DFT results

With DFT (r2SCAN), we obtain for a neutral Mg vacancy in Mg2Rh5NiB2 (P4/mbm) (40-atom cell) an average outward displacement of the defect's nearest neighbors of -0.013 Å and a largest displacement of a host atom of 0.072 Å.
Calculations on Ni5Zn2As (I4/mmm) with hybrid DFT (HSE06) yield an average DOS within approximately ±0.2 eV of the Fermi level of 0.373 states/eV per atom.
With DFT (PBEsol), we obtain for ordered WAl₀.₂₅In₀.₇₅O₄ (P1̄, triclinic) an enthalpy of formation of -2.00 eV/atom.
Calculations on Cr at the Zn position (Cr(Zn)) in cubic zinc sulfide (sublattice concentration 1/16) with DFT (r2SCAN) yield a net μ_spin per cell of 4 Bohr magnetons and a maximum local spin moment of 3.483 Bohr magnetons.
With hybrid DFT (HSE06), we obtain for the (010) surface of Li2O (Pnma) (6.2 Å film) a calculated bandgap energy of 3.77 eV. Experiment gives bulk Li2O (Fm-3m) a band gap of 8.0 eV (single crystal).
With hybrid DFT (HSE06), we obtain for the (110) surface of Mn₂TaHf (P4/mmm, tetragonal) (d_slab = 4.3 Å) a total magnetic moment per atom of 1.06 μB per atom.
Calculations on the (101̄0) surface of Al₂Rh (P6̄2m, hexagonal) (d_slab = 12.3 Å) with DFT (PBEsol) yield an average DOS within approximately ±0.2 eV of the Fermi level of 0.458 states/eV per atom.
With r2SCAN+SOC, we obtain for the (112̄0) surface of PbZr₂C MAX phase (d_slab = 8.4 Å) an average DOS within approximately ±0.2 eV of the Fermi level of 0.501 states/eV per atom.
With HISS, we obtain for RuRh2 (I4/mmm) an average DOS within approximately ±0.2 eV of the Fermi level of 0.686 states/eV per atom and an average Fermi velocity of 7.397 10⁵ m/s.
Calculations on Al₂Ga₃N₂Sb₂P (Cm, monoclinic) with DFT (r2SCAN) yield a mean nearest-neighbour (NN) distance of phosphorus for a coordination number of 4 of 2.386 Å and a mean nearest-neighbour (NN) distance of antimony for a coordination number of 4 of 2.609 Å.
With hybrid DFT (HSE06), we obtain for calcium fluoride (P6̄2m, hexagonal) a unit-cell parameter a of 6.036 Å and a cell length c of 3.520 Å.
Calculations on La substituting for Sc (next to 8 Mg and 6 Sc) in CaMg5Sc4 (P4/mmm) (1 in 16) with r2SCAN+SOC yield an average DOS within approximately ±0.4 eV of the Fermi level of 0.956 states/eV per atom.
Calculations on neutral antisite Fe on the Ga sublattice (Fe(Ga)) in Ga₂Co₅Fe (I4/mmm, tetragonal) (supercell of 32 atoms) with PBEsol+DMFT yield a largest paramagnetic-state d-shell local moment at long times of 2.522 Bohr magnetons and a highest instantaneous on-site magnetic moment of the d electrons of 2.755 Bohr magnetons.
Calculations on Cu substituting for Au in Be12Au (I4/mmm) (1 in 4) with AM05 yield an average DOS within approximately ±0.4 eV of the Fermi level of 0.247 states/eV per atom.
With hybrid DFT (HSE06), we obtain for a neutral Sr vacancy (V(Sr)) in CuLaSrTe₃ (P1̄, triclinic) (36-atom supercell, elemental reference states) (remark: doubtful: it includes the strain energy of another functional's geometry) an energy of formation of 5.37 eV.
Calculations on the (100) surface of AgPdO₂ (C2/m, monoclinic) (d_slab = 5.7 Å) with DFT (PBEsol) yield a surface energy of 1.05 J/m².
With hybrid DFT (HSE06), we obtain for AuPdTi₄ (P4/mmm, tetragonal) a calculated bandgap energy of 0.00 eV.
Calculations on Sr at the Ba position (Sr(Ba)) in SnGa₄Pd₃Ba₂ (C222, orthorhombic) (sublattice concentration 1/6) with DFT (r2SCAN) yield an average DOS within approximately ±0.4 eV of the Fermi level of 0.483 states/eV per atom.
Calculations on Ag substituting for Mg in Mg2VO4 (Fd-3m) (1 in 8) with hybrid DFT (HSE06) yield a net μ_spin per cell of 3 Bohr magnetons and a maximum local spin moment of 0.938 Bohr magnetons.
With PBEsol+D3(BJ), we obtain for the (100) surface of AlAg₃ (C2/m, monoclinic) (d_slab = 10.0 Å) (remark: doubtful: it includes the strain energy of another functional's geometry) a surface energy of 1.83 J/m².
With vdW-DF2, we obtain for a film with its surfaces parallel to the (101̄0) planes of AlZn₂PdY₄ (parent-cubic {211} orientation, thickness of about 7 Å, with replacement of the outermost aluminum by tin) an average DOS within approximately ±0.2 eV of the Fermi level of 0.879 states/eV per atom.
Calculations on lacunar spinel V4GeSe8 (F-43m) with DFT (PBEsol) yield an average DOS within approximately ±0.4 eV of the Fermi level of 0.527 states/eV per atom, a spin polarisation of the electronic states near the Fermi level of -11.36 %, a GH of 42.77 GPa, a VRH-averaged elastic modulus E of 106.7 GPa, a C11 of 118.1 GPa and a C12 of 46.64 GPa.
Calculations on S substituting for N in Ca2PtAuN (P4/mmm) (1 in 8) with EV93 yield an average DOS within approximately ±0.4 eV of the Fermi level of 0.412 states/eV per atom.
Calculations on LaTaO4 (Cmc21) with hybrid DFT (HSE06) yield an average volume per atom of 13.7 Å³ per atom. As measured, it has a volume of 13.61 Å³/atom (diffraction).